Simulation summary

intermetallic TaVMn₄Ga₂ (I4/mmm) was studied in PBEsol (remark: doubtful), where its average volume per atom equals 12.5 Å3/atom.
Within HISS, ZnCdSn₂P₂As₂ (C2) is found to have an average volume per atom of 25.0 Å3/atom.
Within MACE-MPA-0 (machine-learned potential), intermetallic Zr₆PtZn (Pm-3) is found to have an average volume per atom of 20.3 Å3/atom.
Within r2SCAN, In₂AlN₃ (indium aluminum nitride) (I-4m2) is found to have an average volume per atom of 13.7 Å3/atom.
Within HSE06, La₄Pt₄Bi₃Sb (lanthanum platinum bismuth antimonide) (Imm2) is found to have an average volume per atom of 26.2 Å3/atom.
Within r2SCAN, SrAg5 (P6/mmm) (-1.5% biaxial strain in the (11-20) plane) is found to have an average volume per atom of 21.4 Å3/atom. Experimentally, unstrained SrAg5 (P6/mmm) has a volume of 21.47 Å³/atom (diffraction).
VSeBr (P2₁/m) was studied in PET-OMat-S+D3(BJ) (machine-learned potential), where its average volume per atom equals 22.2 Å3/atom.
Zr₄C₃N (P4/mmm) was studied in PBEsol, where its average volume per atom equals 12.5 Å3/atom.
Within vdW-DF-C09, intermetallic Ta₂CoNi₃ (R-3m) is found to have an average volume per atom of 12.4 Å3/atom.
Within HSE06, intermetallic Mo₅RuAgAl (Pmm2) is found to have an average volume per atom of 15.1 Å3/atom.
Ga2AlPSb2 (P3m1) (-1% biaxial strain in the (10-10) plane) was studied in HISS, where its average volume per atom equals 25.3 Å3/atom.
Within PBEsol, Ir4Ga3Zn (P4/mmm) is found to have an average volume per atom of 13.6 Å3/atom.
Within PET-OMAD-S (machine-learned potential), Hg₃Cd₃S₅Se (P3m1) is found to have an average volume per atom of 25.6 Å3/atom.
Mg₂Cd₄SeTe₅ (P3m1) was studied in r2SCAN, where its average volume per atom equals 33.6 Å3/atom.
Within HISS, Ag8Al (I4/mmm) (+3% biaxial strain in the (110) plane) is found to have an average volume per atom of 17.6 Å3/atom.
Ni₄Ga₄SiGe (C2/m) was studied in SevenNet-0 (machine-learned potential), where its average volume per atom equals 13.8 Å3/atom.